{"formula": "Sr2Se3", "sg": "I41md", "xc": "HSE06 hybrid DFT", "remark": "without LO-TO splitting", "highest phonon wavenumber at q = 0 (without LO–TO splitting) [cm-1]": 275}
{"formula": "Pb4Cu2SeTe5", "sg": "P3m1", "xc": "PET-OMat-S (machine-learned potential)", "remark": "without LO-TO splitting", "highest phonon wavenumber at q = 0 (without LO–TO splitting) [cm-1]": 129}
{"formula": "TiTaW2Mo4", "sg": "P4/mmm", "xc": "EAM (force field)", "remark": "without LO-TO splitting", "highest phonon wavenumber at q = 0 (without LO–TO splitting) [cm-1]": 287}
{"formula": "ScGeSbTe4", "sg": "No. 160", "case": "under biaxial strain of +3% in the (0001) plane", "xc": "rVV10", "remark": "without LO-TO splitting", "highest phonon wavenumber at q = 0 (without LO–TO splitting) [cm-1]": 206}
{"formula": "δ-Sb2Te", "case": "(0001) biaxial strain, ε_∥ = +3%, ε_⊥ = 0", "xc": "BEEF-vdW", "remark": "without LO-TO splitting", "highest phonon wavenumber at q = 0 (without LO–TO splitting) [cm-1]": 160, "lab value": "Sb2Te (P-3m1): highest zone-centre phonon 162 cm⁻¹ (film, Raman at room temperature)"}
{"formula": "Al6AsP3Sb2", "sg": "No. 1", "xc": "PET-MAD-S 1.6+D3(BJ) (machine-learned potential)", "remark": "without LO-TO splitting", "highest phonon wavenumber at q = 0 (without LO–TO splitting) [cm-1]": 422}
{"formula": "full-Heusler GaFe2Cr", "xc": "PET-OMat-S (machine-learned potential)", "remark": "without LO-TO splitting", "highest phonon wavenumber at q = 0 (without LO–TO splitting) [cm-1]": 272}
{"formula": "In2AgPSe2", "sg": "No. 119", "xc": "r2SCAN meta-GGA", "remark": "without LO-TO splitting", "highest phonon wavenumber at q = 0 (without LO–TO splitting) [cm-1]": 313}